[HSE06] Ca2AuO2Br (#166) (remark: doubtful: it includes the strain energy of another functional's geometry): formation energy = -2.1 eV per atom
[PET-MAD-S 1.6 (machine-learned potential)] In5GaP6 (#115): volume = 25 Å³ per atom
[M06-SX] Si2Sb2TeSe5 (#1), at 2 GPa: computed smallest direct gap = 1.086 eV
[r²SCAN+rVV10] fct FePt, uniaxial strain ∥ [100]: +3%, transverse dimensions constant: net magnetic moment = 1.8 μB per atom [lab value: unstrained FePt (P4/mmm): net moment = 1.7 μB/atom]
[MACE-MPA-0 (machine-learned potential)] Hf3PtS7Te (R3m): bulk modulus = 45 GPa
[SevenNet-0 (machine-learned potential)] Au5In (P-62m) (remark: doubtful: it relaxed to a cell whose proportions differ from the given one's by over 8%): shear modulus (Hill average) = 8.74 GPa, Young's modulus (Hill average) = 25.58 GPa, elastic constant C11 = 158.8 GPa, elastic constant C12 = 130.1 GPa, elastic constant C13 = 110.7 GPa, elastic constant C33 = 106.0 GPa
[PBEsol+D3(BJ)] KAuC2 (P4/mmm): mean electronic relative permittivity = 4.113, long-wavelength refractive index (mean over directions) = 2.028, birefringence (extraordinary less ordinary index) = 0.894
[PBEsol] Ag2In2Se3S (#6), -1% [010] uniaxial strain: volume = 27 Å³ per atom